Calculated properties

At the r2SCAN level, BaGe6N8 (Imm2, No. 44) (remark: signs depend on the cell's orientation) shows a piezoelectric matrix element d15 (strain-charge form) of -2.9 pC/N, a piezoelectric matrix element d24 (strain-charge form) of 5.2 pC/N, a piezoelectric matrix element d31 (strain-charge form) of -3.2 pC/N, a piezoelectric matrix element d32 (strain-charge form) of 2.1 pC/N and a piezoelectric matrix element d33 (strain-charge form) of -2.3 pC/N. At the HSE06 level, S 2p3/2 core electrons in NbS (P-6m2, No. 187) shows an E_B referred to the Fermi level of 163.64 eV. According to r2SCAN+rVV10, CdS (R3m) has a formation energy of -0.79 eV per atom. Experiment gives CdS (greenockite, P63mc) a formation enthalpy of -161.9 kJ/mol (298.15 K). According to r2SCAN, ordered Cs0.5Na0.5GaH4 (R-3, No. 148) has a 298 K rms displacement ⟨u_c²⟩^(1/2) of cesium atoms of 0.206 Å, an rms displacement of Cs perpendicular to c at 298 K of 0.183 Å, a 298 K rms displacement ⟨u_c²⟩^(1/2) of sodium atoms of 0.194 Å, an rms displacement of Na perpendicular to c at 298 K of 0.208 Å, a 298 K rms displacement ⟨u_c²⟩^(1/2) of gallium atoms of 0.192 Å and an rms displacement of Ga perpendicular to c at 298 K of 0.182 Å. At the HSE06 level, La2ZnTi2O8 (P-4m2, No. 115) shows an optical dielectric constant of 4.40, a refractive index of 2.10, a Δn of 0.022, a normal-incidence reflectivity from ε_∞ of 0.126 and an electronic contribution to the polarizability of 21.9 Å³ per formula unit. According to r2SCAN, CaO3 (Aea2, No. 41) (at T = 300 K) has a frequency ω at which the normalized cumulative κ_L reaches 50% of 76 1/cm and a frequency ω at which the normalized cumulative κ_L reaches 90% of 241 1/cm. At the r2SCAN+rVV10 level, ZnInAlTe4 (I-4, No. 82) (at T = 600 K) shows a median mean free path of heat-carrying phonons of 45 nm, a κ-weighted median phonon speed of 1.8 km s⁻¹ and a median phonon lifetime (heat-carrying modes) of 24 ps. At the HSE06 level, LaAlIrO6 (P-31c) shows an optical dielectric constant of 5.22, a refractive index of 2.28, a Δn of 0.153, a normal-incidence reflectivity from ε_∞ of 0.153 and an electronic contribution to the polarizability of 16.1 Å³ per formula unit. According to r2SCAN+U, O3-NaCrO2 (at T = 300 K) has an intragrain lattice thermal conductivity along a for a grain size of 100 nm of 23 W/(m K), a κ_L along b in a single 100 nm grain of 23 W/(m K) and an intragranular κ_lat along the c axis (grain size 100 nm) of 6.7 W/(m K). According to r2SCAN + SOC, hole-type charge carriers in Zr2NiP2 (P6_3/mmc, No. 194) (remark: The undoped crystal's own electrons and holes change the coefficient by 10 μV/K or more up to 10²¹ per cm³ at 300 K, up to 10²¹ at 600 K and up to 10²¹ at 900 K, and the second set's often at heavier doping and lower temperature too. Those values, of which some even have their sign reversed, hang on the overlap, and on giving electrons and holes the same relaxation time. r2SCAN can close a real gap. HSE06 gives these bands no gap) has a thermopower S with 1e+18 carriers/cm³ at 900 K of -29 μV/K, a thermopower S with 1e+19 carriers/cm³ at 900 K of -29 μV/K, a thermopower S with 1e+20 carriers/cm³ at 900 K of -27 μV/K and a thermopower S with 1e+21 carriers/cm³ at 900 K of -7 μV/K. At the r2SCAN level, Bi3O4Cl (C2/c, No. 15) shows a V/N of 19.1 Å³/atom. Experimentally, it has a volume of 18.66 Å³/atom (293 K, diffraction). According to HSE06, Y3FeO6 (Cmc2_1, No. 36) has an optical dielectric constant of 3.92, a refractive index of 1.98, a Δn of 0.049, a normal-incidence reflectivity from ε_∞ of 0.108 and an electronic contribution to the polarizability of 15.7 Å³ per formula unit. According to r2SCAN, marcasite-type OsSb2 (at T = 300 K) has a frequency ω at which the normalized cumulative κ_L reaches 50% of 79 1/cm and a frequency ω at which the normalized cumulative κ_L reaches 90% of 158 1/cm. According to r2SCAN+rVV10, As2O2Cl6 (P2_1/c, No. 14) has a largest phonon frequency in the Brillouin zone of 784 1/cm, a mean phonon frequency of 258 1/cm, a T_D derived from the average phonon frequency of 495 K, a widest phononic band gap of 170 1/cm, a zero-point vibrational energy (ZPVE) of 48.0 meV/atom and a specific heat at constant volume at 298 K of 0.534 J g⁻¹ K⁻¹. According to r2SCAN+U, infinite-layer SrFeO2 (at T = 600 K) has a median mean free path of heat-carrying phonons of 3.8 nm, a κ-weighted median phonon speed of 3.3 km s⁻¹ and a median phonon lifetime (heat-carrying modes) of 1.5 ps. According to r2SCAN, Ag2HgSiS4 (Pmn2_1, No. 31) has a barrier height for polarisation switching, upper bound of 227 meV/atom, a polar well depth ΔE per atom (upper bound) of 227 meV/atom, an intrinsic coercive field E_c (upper bound) of 45.4 MV/cm and a nonpolar reference energy per atom above the polar state of 227 meV/atom.